Simulation summary

vdW-DF-cx run on SnZrBi2Br2, freestanding sheet (remark: doubtful: it includes the strain energy of another functional's geometry) finished: formation energy = -0.43 eV/atom
PBE run on Ge2STe in Cm, monoclinic, uniaxial [100] strain of +2.4%, laterally clamped finished: mean electron effective mass = 0.18 m_e
PBEsol run on Hf3Zr in Pmm2, orthorhombic finished: lattice constant a = 3.172 Å, lattice constant b = 5.023 Å, lattice constant c = 5.482 Å, density = 11.92 g/cm³, mean distance to the nearest neighbour = 3.105 Å, shortest distance from Hf to its first shell of neighbours = 3.102 Å
LDA run on Ru7Pt in Im-3m (remark: doubtful) finished: density of states within about 0.2 eV of the Fermi level = 2.141 states/eV per atom
PBE+D3(BJ) run on Mo2SSe3 in P2/m, monoclinic, shear strain of +4.5% between the [010] and [001] directions finished: energy relative to the unstrained cell = 2.601 meV/atom, shear stress = 0.908 GPa
r2SCAN run on IrMoO5 in Amm2, orthorhombic, biaxial ε_∥ = -1.6%, (001) plane finished: volume = 12.7 Å³/atom
PBE run on Ag3Pd3Sn2 in Pmm2, orthorhombic, using the Ag3Cu3Sn2 cell parameters finished: computed band gap = 0.00 eV
rVV10 run on SnO in P63mc finished: computed smallest direct gap = 1.475 eV; vs observed: SnO (P4/nmm): smallest direct gap 2.27 eV
PBE run on BiRuO3 in R3c, rhombohedral, biaxial ε_∥ = +3%, (0001) plane finished: volume = 12.6 Å³/atom
PBEsol run on AuBi3 in P4/mmm, tetragonal finished: density = 11.37 g/cm³, mean distance to the nearest neighbour = 2.861 Å, lattice constant a = 3.166 Å, lattice constant c = 12.01 Å, shortest distance from Au to another atom = 2.760 Å
rev-vdW-DF2 run on TaPtS4 in P2/m, monoclinic finished: density of states within about 0.2 eV of the Fermi level = 0.563 states/eV per atom
LDA run on MoSeTe in P-6m2, -1% biaxial strain in the (0001) plane finished: computed smallest direct gap = 0.858 eV
MS2 run on PbCdS2 in P4/mmm, tetragonal finished: computed band gap = 0.00 eV
PBE run on MnFeAlSb in P21, -3% uniaxial strain along [001] finished: volume = 14.6 Å³/atom
PBE+D3(BJ) run on 1T-SnSSe finished: lattice constant a = 3.753 Å, lattice constant c = 5.907 Å, density = 5.293 g/cm³, mean distance to the nearest neighbour = 2.643 Å
r2SCAN run on LaAu in Cmcm, orthorhombic finished: density of states within about 0.2 eV of the Fermi level = 0.673 states/eV per atom, mean Fermi velocity = 4.758 10⁵ m/s
GFN1-xTB (tight binding) run on rutile RuO2, biaxial ε_∥ = -1.2%, (001) plane finished: energy relative to the unstrained cell = 2.492 meV/atom, mean in-plane stress, positive in tension = -3.764 GPa
PBE run on TaW3 in Fm-3m finished: formation energy = -0.09 eV/atom
r2SCAN run on hexagonal Na3Sb finished: volume = 29.1 Å³/atom; vs observed: volume 29.48 Å³/atom (diffraction)
PET-OMat-S (machine-learned potential) run on IrCo2NiAl4 in P4/mmm, tetragonal finished: formation energy = -0.70 eV/atom
PBE run on cubic BaF2 in Fm-3m, cubic, under uniaxial strain of +0.8% in the [111] direction finished: lowest optical phonon at the zone centre (negative if imaginary) = 159.7 cm⁻¹, mean electronic relative permittivity = 2.329; vs observed: unstrained BaF2 (Fm-3m): electronic permittivity 2.16
PBEsol run on cubic perovskite LaAlO3, under uniaxial strain of -3% in the [110] direction finished: volume = 10.5 Å³/atom; vs observed: unstrained LaAlO3 (Pm-3m): volume 11.11 Å³/atom (diffraction)
rev-vdW-DF2 run on Ga2InBN4 in P-6m2, hexagonal finished: density = 4.303 g/cm³, mean distance to the nearest neighbour = 1.861 Å, lattice constant a = 3.222 Å, lattice constant c = 13.78 Å, mean distance from the In site to its 3 nearest neighbours = 1.860 Å
PET-OMat-S (machine-learned potential) run on Ba2MnFeO6 in P4/mmm, tetragonal, biaxial ε_∥ = +1%, (001) plane finished: volume = 13.2 Å³/atom